Lattice constant a, by material and method

### Na2PtC2 (P-3m1)
| source | value | notes |
|---|---|---|
| experiment | 4.503 Å | powder |
| PBE | 4.566 Å | calculated |
| r2SCAN | 4.481 Å | calculated |
| PBEsol | 4.504 Å | calculated |

### NaNdS2 (R-3m)
| source | value | notes |
|---|---|---|
| experiment | 4.089 Å | powder, diffraction |
| experiment | 4.1 Å | α-NaFeO2 type, X-ray diffraction |
| PBE | 4.13 Å | calculated |

### NaTlO2 (R-3m)
| source | value | notes |
|---|---|---|
| experiment | 3.35 Å | α-NaFeO2 type |
| r2SCAN | 3.369 Å | calculated |
| PBE | 3.415 Å | calculated |
| PBEsol | 3.368 Å | calculated |

### RbSn2P3O12 (R-3)
| source | value | notes |
|---|---|---|
| experiment | 8.34 Å | 293 K, diffraction |
| PBEsol | 8.359 Å | calculated |
| r2SCAN | 8.334 Å | calculated |

### TbN (Fm-3m)
| source | value | notes |
|---|---|---|
| experiment | 4.936 Å | NaCl type |
| experiment | 4.92 Å | - |
| experiment | 4.933 Å | NaCl type |
| r2SCAN | 4.926 Å | calculated |
| LDA | 4.85 Å | calculated |
| PBE | 4.908 Å | calculated |
| revPBE+D3 | 4.904 Å | calculated |
| PBE0 | 4.923 Å | calculated |
| MS2 | 4.896 Å | calculated |
| LAK | 4.967 Å | calculated |
| RPBE | 4.983 Å | calculated |

### δ-Pd2Al3
| source | value | notes |
|---|---|---|
| experiment | 4.216 Å | hexagonal, X-ray diffraction |
| experiment | 4.227 Å | - |
| experiment | 4.21 Å | - |
| experiment | 4.219 Å | D5_13 |
| PBE | 4.241 Å | calculated |
| r2SCAN | 4.211 Å | calculated |
| PBEsol | 4.2 Å | calculated |

### NaCl-type TmSb
| source | value | notes |
|---|---|---|
| experiment | 6.083 Å | NaCl type |
| experiment | 6.087 Å | NaCl type |
| experiment | 6.09 Å | - |
| experiment | 6.19 Å | diffraction |
| PBE | 6.241 Å | calculated |
| PBEsol | 6.121 Å | calculated |

### spinel Yb2MnSe4
| source | value | notes |
|---|---|---|
| experiment | 11.42 Å | spinel |
| PBEsol | 11.26 Å | calculated |

### Cs3TiF7 (P4/mbm)
| source | value | notes |
|---|---|---|
| experiment | 8.473 Å | diffraction |
| PBE | 8.645 Å | calculated |

### LaPd2B2C (I4/mmm)
| source | value | notes |
|---|---|---|
| experiment | 3.95 Å | polycrystal, powder X-ray diffraction |
| r2SCAN | 3.959 Å | calculated |

### alphaII-VPO5
| source | value | notes |
|---|---|---|
| experiment | 6.014 Å | - |
| experiment | 6.02 Å | single crystal, single-crystal diffraction |
| PBEsol | 6.044 Å | calculated |

### Mn3AlC (Pm-3m)
| source | value | notes |
|---|---|---|
| experiment | 3.869 Å | powder, X-ray diffraction |
| experiment | 3.856 Å | cubic antiperovskite |
| experiment | 3.872 Å | E2_1 |
| PBEsol | 3.758 Å | calculated |
| r2SCAN | 3.958 Å | calculated |
| PBE | 3.8 Å | calculated |

### L12 Mn3Sb
| source | value | notes |
|---|---|---|
| experiment | 4.002 Å | diffraction |
| experiment | 3.998 Å | X-ray diffraction |
| r2SCAN | 4.063 Å | calculated |

### CeFeSi (P4/nmm)
| source | value | notes |
|---|---|---|
| experiment | 4.062 Å | tetragonal, X-ray diffraction |
| PBEsol | 3.992 Å | calculated |
| PBE | 4.044 Å | calculated |

### dolomite-type SrB2SnO6
| source | value | notes |
|---|---|---|
| experiment | 4.941 Å | diffraction |
| r2SCAN | 4.951 Å | calculated |
| PBE | 5 Å | calculated |
| PBEsol | 4.956 Å | calculated |

### trippkeite CuAs2O4
| source | value | notes |
|---|---|---|
| experiment | 8.59 Å | diffraction |
| r²SCAN+D4 | 8.581 Å | calculated |
| rev-vdW-DF2 | 8.693 Å | calculated |
| r²SCAN+U | 8.648 Å | calculated |
| PBEsol | 8.639 Å | calculated |
| PBE0 | 8.856 Å | calculated |
| PBE | 9.164 Å | calculated |
| HSE06 | 8.883 Å | calculated |
| LDA | 8.43 Å | calculated |